* As2 O5 Sn1 [C2/c]: r2SCAN computed band gap E_g 1.97 eV
* ZnTe (zinc telluride) [F4̄3m]: r2SCAN V/N 28.6 A^3/atom; vs observed: volume 28.22 Å³/atom (diffraction)
* In1 N5 Ti4 [P3̄1m]: r2SCAN magnetization M 0.00 μB per atom
* In2 O6 W1 [P321]: r2SCAN magnetization M 0.00 μB per atom